Calculated properties

crystal	symmetry	case	method	remark	result	experiment
monoclinic Pb3ZrSn2O9	Cm	-	DFT (PBEsol)	doubtful	harmonic mean of the directional hole effective masses 0.964 m_0	-
WMoS2Se2	P-6m2	-1% uniaxial strain along [1-100]	PBE+D3(BJ)	-	harmonic mean of the directional hole effective masses 0.770 m_0; E_strained − E_unstrained 1.323 meV/atom; σ (uniaxial, tension positive) -2.137 GPa	-
rhombohedral Hg2Mg3S4Se	R3m	-1% isotropic strain within the (0001) plane	PW91	-	harmonic mean of the directional hole effective masses 0.249 m_0; E_strained − E_unstrained 1.462 meV/atom; mean biaxial stress (tension positive) -0.904 GPa	-
K2AuScCl6	Fm-3m	-	r2SCAN meta-GGA	-	harmonic mean of the directional hole effective masses 0.832 m_0	-
Si2GeO6	C2	-1.5% biaxial strain in the (001) plane	DFT (PBE)	doubtful	harmonic mean of the directional hole effective masses 3.702 m_0	-
hexagonal InGa3N4	P-6m2	-	DFT (PBE)	doubtful	harmonic mean of the directional hole effective masses 0.642 m_0	-
monoclinic SnWO5	Pm	under +3% shear between [001] and [010]	DFT (PBEsol)	-	harmonic mean of the directional hole effective masses 2.132 m_0; shearing stress (τ) 1.370 GPa	-
LiInO2	I41/amd	+1.2% biaxial strain in the (001) plane	RPBE	doubtful	harmonic mean of the directional hole effective masses 1.843 m_0	-
rhombohedral Rb2Li2AsBr	R3m	-	DFT (PBEsol)	doubtful: the gap is so narrow that the bands may be inverted	harmonic mean of the directional hole effective masses 1.566 m_0	-
2H-tungsten(IV) selenide	P63/mmc	-1% isotropic strain within the (0001) plane	GFN1-xTB (tight binding)	-	harmonic mean of the directional hole effective masses 0.844 m_0; E_strained − E_unstrained 2.406 meV/atom; mean biaxial stress (tension positive) -2.102 GPa	WSe2 (single layer, P63/mmc): hole mass = 0.54 m_e (monolayer, film, ARPES)
trigonal Li4AlGa3O8	P-3m1	-	DFT (PBE)	-	harmonic mean of the directional hole effective masses 1.403 m_0	-
In4GaAlP6	Cm	-	DFT (PBE)	-	harmonic mean of the directional hole effective masses 0.153 m_0	-
monoclinic InGa5Te6	Cm	-	DFT-LDA	doubtful: the gap is so narrow that the bands may be inverted	harmonic mean of the directional hole effective masses 0.123 m_0	-
tetragonal SnZnO2	P4mm	-	SCAN	-	harmonic mean of the directional hole effective masses 1.019 m_0	-
ZrO2	Pbcn	-	r2SCAN meta-GGA	-	harmonic mean of the directional hole effective masses 2.096 m_0; highest Γ-point phonon frequency of the simulation cell 767.3 cm⁻¹	-
rhombohedral caesium germanium bromide	R3m	-	PBE+D3	-	harmonic mean of the directional hole effective masses 0.125 m_0	-
SnSi4C5	R3m	+1.5% biaxial strain in the (0001) plane	LAK	-	harmonic mean of the directional hole effective masses 0.636 m_0; E_strained − E_unstrained 7.793 meV/atom; mean biaxial stress (tension positive) 7.219 GPa	-
monoclinic Sc3Al5N8	Cm	fixed Ga3Al5N8 cell	DFT (PBE)	-	harmonic mean of the directional hole effective masses 3.175 m_0	-
kochkarite (PbBi4Te7)	P-3m1	-	PBE+D3(BJ)	-	harmonic mean of the directional hole effective masses 0.069 m_0	-
GeSn5N8	Pm	-	DFT (PBEsol)	doubtful: the gap is so narrow that the bands may be inverted	harmonic mean of the directional hole effective masses 2.126 m_0	-
rhombohedral In3Al2P5	R3m	+1.2% isotropic strain within the (0001) plane	DFT (PBE)	-	harmonic mean of the directional hole effective masses 0.214 m_0; E_strained − E_unstrained 3.065 meV/atom; mean biaxial stress (tension positive) 1.688 GPa	-
orthorhombic SnCdSSe	Pmm2	-	PW91	-	harmonic mean of the directional hole effective masses 0.714 m_0	-
hexagonal NaScF4 (sodium tetrafluoroscandate)	P-6	-1% isotropic strain within the (11-20) plane	r2SCAN meta-GGA	doubtful	harmonic mean of the directional hole effective masses 5.638 m_0	-
cubic perovskite potassium trifluorozincate	-	-	PBEsol+D3(BJ)	doubtful	harmonic mean of the directional hole effective masses 1.118 m_0	-
quartz-type beryllium difluoride	P3121	-	DFT-LDA	doubtful	harmonic mean of the directional hole effective masses 5.746 m_0	-
rhombohedral Sc2InGaO6	R3	-	DFT (PBEsol)	doubtful	harmonic mean of the directional hole effective masses 2.258 m_0	-
rhombohedral Zn7S4Se3	R3m	+1.6% isotropic strain within the (0001) plane	DFT (PBEsol)	-	harmonic mean of the directional hole effective masses 0.352 m_0; E_strained − E_unstrained 4.282 meV/atom; mean biaxial stress (tension positive) 2.211 GPa	-
orthorhombic Y2PF3	Cmmm	-	GLLB-SC	doubtful	harmonic mean of the directional hole effective masses 3.199 m_0	-
rhombohedral MgZn4O5	R-3m	-	PBE+D3(BJ)	doubtful	harmonic mean of the directional hole effective masses 1.102 m_0	-
BeHgZn2Te4	C2	+2.4% biaxial strain in the (001) plane	DFT (PBEsol)	-	harmonic mean of the directional hole effective masses 0.157 m_0; E_strained − E_unstrained 9.086 meV/atom; mean biaxial stress (tension positive) 2.176 GPa	-
monoclinic InGa2AlO6	Cm	-	DFT (PBE)	-	harmonic mean of the directional hole effective masses 5.573 m_0	-
monoclinic InGaP2	Cm	at 1 gigapascals	r2SCAN meta-GGA	-	harmonic mean of the directional hole effective masses 0.214 m_0	-